Computed values

| Formula | Symmetry | System | observed | Functional | Result |
|---|---|---|---|---|---|
| Mo4SSe7 | Cm | -0.8% uniaxial strain along [010] | - | PBE+D3(BJ) | lattice constant a 25.98 Å; lattice constant b 3.235 Å; lattice constant c 5.656 Å; density 6.933 g/cm³; mean distance to the nearest neighbour 2.493 Å; shortest distance from S to its first shell of neighbours 2.404 Å |
| Ba2LiScO4 | P4/mmm | -1% biaxial strain in the (001) plane | - | DFT-PBEsol | lattice constant a 4.068 Å; lattice constant c 8.040 Å; density 4.875 g/cm³; mean distance to the nearest neighbour 2.112 Å; shortest distance from O to its first shell of neighbours 1.771 Å; longest distance from O to its first shell of neighbours 2.034 Å |
| trigonal ordered SnS1.75Se0.25 | P3m1, no. 156 | - | - | PBE+D3(BJ) | lattice constant a 3.688 Å; lattice constant c 23.37 Å; density 4.695 g/cm³; mean distance to the nearest neighbour 2.597 Å; shortest distance from Se to its first shell of neighbours 2.686 Å; longest distance from Se to its first shell of neighbours 2.686 Å |
| orthorhombic ordered Ta0.125Nb0.875N | Pmm2, no. 25 | +3% strain applied along the [010] axis | - | DFT-r2SCAN | lattice constant a 2.951 Å; lattice constant b 5.759 Å; lattice constant c 10.22 Å; density 9.016 g/cm³; mean distance to the nearest neighbour 2.226 Å; shortest distance from Ta to its first shell of neighbours 2.214 Å |
| tetragonal Sr2TiNbO6 | P4/mmm, no. 123 | (001) biaxial strain, ε = -1% | - | DFT-PBE | lattice constant a 3.967 Å; lattice constant c 8.051 Å; density 5.401 g/cm³; mean distance to the nearest neighbour 2.137 Å; shortest distance from Ti to its first shell of neighbours 1.983 Å; longest distance from Ti to its first shell of neighbours 2.002 Å |
| trigonal ordered CuCl0.5Br0.5 | P3m1, no. 156 | (0001) biaxial strain, ε = +1.6% | - | DFT-PBE | lattice constant a 4.006 Å; lattice constant c 19.24 Å; density 4.516 g/cm³; mean distance to the nearest neighbour 2.407 Å; shortest distance from Cu to its first shell of neighbours 2.350 Å; longest distance from Cu to its first shell of neighbours 2.507 Å |
| orthorhombic ordered Sn0.5Si0.5O2 | Pmn21, no. 31 | - | - | DFT-PBE | lattice constant a 2.986 Å; lattice constant b 9.185 Å; lattice constant c 4.474 Å; density 5.705 g/cm³; mean distance to the nearest neighbour 1.874 Å; shortest distance from O to its first shell of neighbours 1.785 Å |
| orthorhombic ordered Si1.5Ge0.5C | Cmc21, no. 36 | - | - | DFT-PBEsol | lattice constant a 3.031 Å; lattice constant b 20.40 Å; lattice constant c 5.060 Å; density 3.841 g/cm³; mean distance to the nearest neighbour 1.974 Å |
| hexagonal ordered Hf0.375Zr0.625N | P-6m2, no. 187 | +1.5% strain applied along the [0001] axis | - | DFT-r2SCAN | lattice constant a 3.158 Å; lattice constant c 22.18 Å; density 9.570 g/cm³; mean distance to the nearest neighbour 2.281 Å; shortest distance from Hf to its first shell of neighbours 2.267 Å; longest distance from Hf to its first shell of neighbours 2.272 Å |
| orthorhombic CoAgGe2 | Pmn21, no. 31 | external pressure of 3 GPa | - | DFT-PBEsol | lattice constant a 3.355 Å; lattice constant b 5.759 Å; lattice constant c 6.135 Å; density 8.743 g/cm³; mean distance to the nearest neighbour 2.393 Å; shortest distance from Ag to its first shell of neighbours 2.437 Å |
| SnSi5C6 | P3m1 | at 3 GPa | - | DFT-PBEsol | lattice constant a 3.143 Å; lattice constant c 15.50 Å; density 4.148 g/cm³; mean distance to the nearest neighbour 1.888 Å; shortest distance from C to its first shell of neighbours 1.833 Å; longest distance from C to its first shell of neighbours 2.040 Å |
| SnSi4 | R3m | - | - | DFT-PBEsol | lattice constant a 3.993 Å; lattice constant c 49.15 Å; density 3.393 g/cm³; mean distance to the nearest neighbour 2.393 Å; shortest distance from Sn to its first shell of neighbours 2.514 Å; longest distance from Sn to its first shell of neighbours 2.591 Å |
| delta-MoN | P63mc | - | a = 5.725, c = 5.608 Å (hexagonal, superstructure cell with doubled axes); MoN (phase not stated): density = 9180 kg/m³ | DFT-PBEsol | lattice constant a 5.684 Å; lattice constant c 5.620 Å; density 9.289 g/cm³; mean distance to the nearest neighbour 2.131 Å; shortest distance from Mo to its first shell of neighbours 2.117 Å; longest distance from Mo to its first shell of neighbours 2.203 Å |
| monoclinic HfMo3N4 | P2/m, no. 10 | - | - | DFT-PBE | lattice constant a 5.004 Å; lattice constant b 2.927 Å; lattice constant c 5.750 Å; density 10.30 g/cm³; mean distance to the nearest neighbour 2.194 Å; β of the conventional cell 90.19 ° |
| Hf4N3 | I4/mmm | -0.5% biaxial strain in the (001) plane | - | DFT-r2SCAN | lattice constant a 4.493 Å; lattice constant c 9.119 Å; density 13.64 g/cm³; mean distance to the nearest neighbour 2.221 Å; shortest distance from Hf to its first shell of neighbours 2.187 Å; longest distance from Hf to its first shell of neighbours 2.280 Å |
| rhombohedral SnSb2Te4 | R-3m, no. 166 | - | a = 4.296, c = 41.546 Å (trigonal, XRD), density = 6.493 g/cm³ (trigonal, calculated from lattice parameters) | rev-vdW-DF2 | lattice constant a 4.367 Å; lattice constant c 41.50 Å; density 6.343 g/cm³; mean distance to the nearest neighbour 3.084 Å; shortest distance from Te to its first shell of neighbours 3.030 Å; longest distance from Te to its first shell of neighbours 3.202 Å |
| In2Al2PSb3 | Pmm2 | - | - | DFT-PBE | lattice constant a 4.390 Å; lattice constant b 8.876 Å; lattice constant c 6.247 Å; density 4.637 g/cm³; mean distance to the nearest neighbour 2.619 Å |
| zinc-blende ZnSe | - | - | a = 5.67 Å (298 K), density = 5.27 g/cm³ (zincblende) | DFT-PBEsol | lattice constant a 5.635 Å; density 5.358 g/cm³; mean distance to the nearest neighbour 2.440 Å |
| WGe2 | I4/mmm | at 3 GPa | WGe2 (I4/mmm) at ambient pressure: a = 3.32, c = 8.192 Å (powder, diffraction); WGe2 (MoSi2 type, I4/mmm) at ambient pressure: density = 12.1 g/cm³ (X-ray density, Ge-rich limit of homogeneity range, X-ray powder diffraction) | DFT-PBEsol | lattice constant a 3.289 Å; lattice constant c 8.156 Å; density 12.38 g/cm³; mean distance to the nearest neighbour 2.668 Å |
| rhombohedral iron palladium | R-3m, no. 166 | FM | - | DFT-PBEsol | lattice constant a 2.670 Å; lattice constant c 12.87 Å; density 10.18 g/cm³; mean distance to the nearest neighbour 2.641 Å |
| gamma′-Fe4C | Pm-3m | +3% uniaxial strain along [111] | - | DFT-PBE | lattice constant a 3.789 Å; density 7.191 g/cm³; mean distance to the nearest neighbour 2.044 Å; shortest distance from C to its first shell of neighbours 1.895 Å; longest distance from C to its first shell of neighbours 1.895 Å; mean transverse strain -1.189 % |
| tetragonal Ni9Al3C | P4/mmm, no. 123 | - | - | DFT-PBE | lattice constant a 3.707 Å; lattice constant c 10.54 Å; density 7.125 g/cm³; mean distance to the nearest neighbour 2.238 Å; shortest distance from Al to its first shell of neighbours 2.468 Å; longest distance from Al to its first shell of neighbours 2.691 Å |
| Nd2CuO4 | I4/mmm | +0.75% uniaxial strain along [001] | unstrained Nd2CuO4 (tetragonal T' structure, I4/mmm): a = 3.944, c = 12.169 Å (single crystal, neutron diffraction); unstrained Nd2CuO4 (tetragonal, I4/mmm): density = 7.3 g/cm³ | DFT (LDA) | lattice constant a 3.851 Å; lattice constant c 11.69 Å; density 7.973 g/cm³; mean distance to the nearest neighbour 2.129 Å; shortest distance from Cu to its first shell of neighbours 1.925 Å; longest distance from Cu to its first shell of neighbours 1.925 Å |
| trigonal NaHgNiF6 | P-31c, no. 163 | - | - | PBE+U | lattice constant a 5.563 Å; lattice constant c 9.368 Å |